First-principles data

Within r2SCAN, quasi-harmonic to first order, MgPd6SnB in F-43m is found to have an average linear CTE at 300 K (r2SCAN) of 14.0 ×10⁻⁶ K⁻¹, a r²SCAN mean coefficient of linear thermal expansion (CLTE) between 300 and 1000 K of 14.7 ×10⁻⁶ K⁻¹, an average Grüneisen parameter at 300 K (r2SCAN) of 2.53 and a thermal pressure coefficient αK_T at 300 K calculated with r²SCAN of 6.50 MPa/K.
DyPt2Ga2 in P4/nmm was studied in r2SCAN, quasi-harmonic to first order, where its average linear CTE at 300 K (r2SCAN) equals 10.6 ×10⁻⁶ K⁻¹, its r²SCAN mean coefficient of linear thermal expansion (CLTE) between 300 and 1000 K equals 11.0 ×10⁻⁶ K⁻¹, its average Grüneisen parameter at 300 K (r2SCAN) equals 2.05 and its thermal pressure coefficient αK_T at 300 K calculated with r²SCAN equals 4.53 MPa/K.
Within r2SCAN, quasi-harmonic to first order, rock-salt ZnO is found to have an average linear CTE at 300 K (r2SCAN) of 13.9 ×10⁻⁶ K⁻¹, a r²SCAN mean coefficient of linear thermal expansion (CLTE) between 300 and 1000 K of 15.3 ×10⁻⁶ K⁻¹, an average Grüneisen parameter at 300 K (r2SCAN) of 2.15 and a thermal pressure coefficient αK_T at 300 K calculated with r²SCAN of 7.81 MPa/K. As measured, ZnO (Fm-3m) has a linear thermal expansion coefficient of 15.9 10⁻⁶/K (nanostructure, 298 K, X-ray powder diffraction). As measured, ZnO (P63mc) has a Grüneisen parameter of 0.81.
Within r2SCAN+rVV10, quasi-harmonic to first order, K2LiGaBi2 in Ibam is found to have an average linear CTE at 300 K (r2SCAN) of 26.0 ×10⁻⁶ K⁻¹, an average Grüneisen parameter at 300 K (r2SCAN) of 1.26 and a thermal pressure coefficient αK_T at 300 K calculated with r²SCAN of 1.59 MPa/K.
Within r2SCAN, quasi-harmonic to first order, Ca3ErGa2 in Pmc2_1 is found to have an average linear CTE at 300 K (r2SCAN) of 16.5 ×10⁻⁶ K⁻¹, a r²SCAN mean coefficient of linear thermal expansion (CLTE) between 300 and 1000 K of 17.3 ×10⁻⁶ K⁻¹, an average Grüneisen parameter at 300 K (r2SCAN) of 1.11 and a thermal pressure coefficient αK_T at 300 K calculated with r²SCAN of 1.63 MPa/K.
K3BaSbTe in Pmma was studied in r2SCAN+rVV10, quasi-harmonic to first order, where its average linear CTE at 300 K (r2SCAN) equals 31.9 ×10⁻⁶ K⁻¹, its average Grüneisen parameter at 300 K (r2SCAN) equals 1.84 and its thermal pressure coefficient αK_T at 300 K calculated with r²SCAN equals 1.99 MPa/K.
Within r2SCAN, quasi-harmonic to first order, Li4TiGeO6 in Cm is found to have an average linear CTE at 300 K (r2SCAN) of 14.0 ×10⁻⁶ K⁻¹, a r²SCAN mean coefficient of linear thermal expansion (CLTE) between 300 and 1000 K of 17.3 ×10⁻⁶ K⁻¹, an average Grüneisen parameter at 300 K (r2SCAN) of 1.04 and a thermal pressure coefficient αK_T at 300 K calculated with r²SCAN of 2.84 MPa/K.
Within r2SCAN+rVV10, quasi-harmonic to first order, ordered Cs0.5Li0.5Cl in P4/nmm is found to have an average linear CTE at 300 K (r2SCAN) of 38.2 ×10⁻⁶ K⁻¹, an average Grüneisen parameter at 300 K (r2SCAN) of 1.70 and a thermal pressure coefficient αK_T at 300 K calculated with r²SCAN of 2.38 MPa/K.
Li2Tm2Zn15 in R-3m was studied in r2SCAN, quasi-harmonic to first order, where its average linear CTE at 300 K (r2SCAN) equals 18.7 ×10⁻⁶ K⁻¹, its average Grüneisen parameter at 300 K (r2SCAN) equals 1.84 and its thermal pressure coefficient αK_T at 300 K calculated with r²SCAN equals 4.72 MPa/K.
TlSe-type KInS2 was studied in r2SCAN, quasi-harmonic to first order, where its average linear CTE at 300 K (r2SCAN) equals 24.6 ×10⁻⁶ K⁻¹, its average Grüneisen parameter at 300 K (r2SCAN) equals 1.25, its axial thermal expansivity along a at T = 300 K from r²SCAN equals 31.7 ×10⁻⁶ K⁻¹, its α_b (300 K, r2SCAN) equals 31.7 ×10⁻⁶ K⁻¹ and its α_c (300 K, r²SCAN) equals 10.5 ×10⁻⁶ K⁻¹.
KTeOF3 in P42/n was studied in r2SCAN, quasi-harmonic to first order, where its average linear CTE at 300 K (r2SCAN) equals 31.5 ×10⁻⁶ K⁻¹, its average Grüneisen parameter at 300 K (r2SCAN) equals 1.07 and its thermal pressure coefficient αK_T at 300 K calculated with r²SCAN equals 2.25 MPa/K.
Na3Y(BO3)2 in P2_12_12_1 was studied in r2SCAN, quasi-harmonic to first order, where its average linear CTE at 300 K (r2SCAN) equals 8.5 ×10⁻⁶ K⁻¹, its average Grüneisen parameter at 300 K (r2SCAN) equals 0.67, its thermal pressure coefficient αK_T at 300 K calculated with r²SCAN equals 1.59 MPa/K, its axial thermal expansivity along a at T = 300 K from r²SCAN equals 25.3 ×10⁻⁶ K⁻¹, its α_b (300 K, r2SCAN) equals 28.1 ×10⁻⁶ K⁻¹ and its α_c (300 K, r²SCAN) equals -28.1 ×10⁻⁶ K⁻¹.
LiTlTe in P4/nmm was studied in r2SCAN+rVV10, quasi-harmonic to first order, where its average linear CTE at 300 K (r2SCAN) equals 24.6 ×10⁻⁶ K⁻¹, its thermodynamic Grüneisen parameter at 300 K calculated using r²SCAN with van der Waals interactions equals 1.44 and its thermal pressure coefficient αK_T at 300 K calculated with r²SCAN equals 2.00 MPa/K.
Tm3ScNi8Sn4 in Pmm2 was studied in r2SCAN, quasi-harmonic to first order, where its average linear CTE at 300 K (r2SCAN) equals 11.9 ×10⁻⁶ K⁻¹, its r²SCAN mean coefficient of linear thermal expansion (CLTE) between 300 and 1000 K equals 12.3 ×10⁻⁶ K⁻¹, its average Grüneisen parameter at 300 K (r2SCAN) equals 1.75 and its thermal pressure coefficient αK_T at 300 K calculated with r²SCAN equals 4.21 MPa/K.
Within r2SCAN+rVV10, quasi-harmonic to first order, Na2CdSiSe4 in I-42m is found to have an average linear CTE at 300 K (r2SCAN) of 27.1 ×10⁻⁶ K⁻¹ and an average Grüneisen parameter at 300 K (r2SCAN) of 1.52.
PrNi5 in P6/mmm was studied in r2SCAN, quasi-harmonic to first order, where its average linear CTE at 300 K (r2SCAN) equals 11.1 ×10⁻⁶ K⁻¹, its r²SCAN mean coefficient of linear thermal expansion (CLTE) between 300 and 1000 K equals 11.8 ×10⁻⁶ K⁻¹, its average Grüneisen parameter at 300 K (r2SCAN) equals 1.72 and its thermal pressure coefficient αK_T at 300 K calculated with r²SCAN equals 4.93 MPa/K.
KCaBi in P4/nmm was studied in r2SCAN+rVV10, quasi-harmonic to first order, where its average linear CTE at 300 K (r2SCAN) equals 23.3 ×10⁻⁶ K⁻¹, its average Grüneisen parameter at 300 K (r2SCAN) equals 1.30 and its thermal pressure coefficient αK_T at 300 K calculated with r²SCAN equals 1.31 MPa/K.
AcTeBr in P4/nmm was studied in r2SCAN+rVV10, quasi-harmonic to first order, where its average linear CTE at 300 K (r2SCAN) equals 14.0 ×10⁻⁶ K⁻¹, its r²SCAN mean coefficient of linear thermal expansion (CLTE) between 300 and 1000 K equals 14.1 ×10⁻⁶ K⁻¹, its average Grüneisen parameter at 300 K (r2SCAN) equals 1.82 and its thermal pressure coefficient αK_T at 300 K calculated with r²SCAN equals 2.23 MPa/K.
Within r2SCAN, quasi-harmonic to first order, MgTcP in P4/nmm is found to have an average linear CTE at 300 K (r2SCAN) of 8.6 ×10⁻⁶ K⁻¹, a r²SCAN mean coefficient of linear thermal expansion (CLTE) between 300 and 1000 K of 9.4 ×10⁻⁶ K⁻¹, an average Grüneisen parameter at 300 K (r2SCAN) of 1.43 and a thermal pressure coefficient αK_T at 300 K calculated with r²SCAN of 3.31 MPa/K.